CdSn$_3$O$_4$ [Amm2] was studied in r2SCAN+rVV10 (remark: without LO-TO splitting), where its top zone-centre optical mode equals 537 cm-1. Within PBEsol, Sn$_3$S$_2$BrCl [Cm] (remark: without LO-TO splitting) is found to have a top zone-centre optical mode of 240 cm-1. RbCsAuBi [Ama2] was studied in PBEsol, where its E$_{form}$ equals -0.40 eV/atom. Y2CuPd [Fm-3m] was studied in LDA+SOC, where its electronic DOS in a window of about ±0.2 eV centered on the Fermi energy equals 0.709 states/eV per atom and its average v$_F$ equals 5.058 10⁵ m/s. Within r2SCAN+D3(BJ), F [I4/m] (remark: doubtful: two programs disagree under rVV10) is found to have an atomic volume of 15.8 Å³/atom. ordered VSe$_{0.75}$S$_{1.25}$ [Cm] was studied in HSE06+D3(BJ), where its E$_{form}$ equals -1.00 eV/atom. Ba3B2Ti3O12 [P-62m] (+1.6% biaxial strain in the (0001) plane, other dimensions held) was studied in PBEsol (remark: without LO-TO splitting), where its top zone-centre optical mode equals 1278 cm-1. Within DD-r2SCANH, SrCaHgP2 [Cmc21] is found to have a calculated direct band gap of 1.319 eV. Within HISS, HfNbFe [Imma] is found to have an electronic DOS in a window of about ±0.2 eV centered on the Fermi energy of 0.526 states/eV per atom. SrPbO$_2$ [Pmmn] was studied in r²SCAN (remark: doubtful), where its electron band mass equals 0.90 m_0. Within rVV10, Bi$_3$InSe$_6$ [R3m] (remark: without LO-TO splitting) is found to have a top zone-centre optical mode of 174 cm-1. Within GAM, MgWO$_4$ [P2$_1$/c] is found to have an E$_{form}$ of -2.08 eV/atom. In the lab, MgWO4 (P2/c) shows a formation enthalpy of -1517 kJ/mol (298 K, Kubaschewski's thermochemical tables). Within r²SCAN, Lu2Al2GaN5 [R-3m] is found to have an E$_{form}$ of -1.26 eV/atom. In2PSb [R3m] was studied in LDA, where its Hill-averaged shear modulus G$_H$ equals 25.14 GPa, its isotropic Young's modulus in the Voigt–Reuss–Hill (VRH) scheme equals 65.50 GPa, its elastic modulus C$_{11}$ equals 92.17 GPa, its elastic modulus C$_{12}$ equals 39.84 GPa, its elastic modulus C$_{13}$ equals 32.54 GPa and its elastic modulus C$_{33}$ equals 104.3 GPa. Ba$_2$BiNbO$_6$ [R$\bar{3}$] (+2% equibiaxial strain in (0001), other strain components zero) was studied in LDA, where its calculated electronic band gap equals 2.16 eV. In the lab, Ba2BiNbO6 (double perovskite, R-3) shows a band gap of 2.8 eV (film, 300 K, UV-vis-NIR absorption). ZrAu$_4$ [I4/m] was studied in LDA, where its electronic DOS in a window of about ±0.4 eV centered on the Fermi energy equals 0.432 states/eV per atom.